Calculated properties

When W24N47Cl [#1] is calculated with r2SCANh, the E_form is -0.24 eV/atom.

We ran r2SCAN on AcSi [#63] and found that its E_form is -0.65 eV/atom.

When Ru2RbO6 [#193] is calculated with r2SCAN, the E_form is -1.19 eV/atom.

We ran r2SCAN on Zr3AlGe2Te3 [#59] and found that its E_form is -0.84 eV/atom.

When Mo2Tc2C3 [P-6m2] is calculated with r2SCAN, the E_form is -0.12 eV/atom.

When Mn5C2 [#15] is calculated with r2SCAN, the E_form is 0.00 eV/atom.

When tetragonal γ-lithium aluminate is calculated with HSE06, the E_form is -2.84 eV/atom. As measured, it has a formation enthalpy of -1190 kJ/mol, or -3.08 eV/atom (298 K, Kubaschewski's thermochemical tables).

When Mo7Mg3O24 [#146] is calculated with r2SCAN+U, the E_form is -2.13 eV/atom.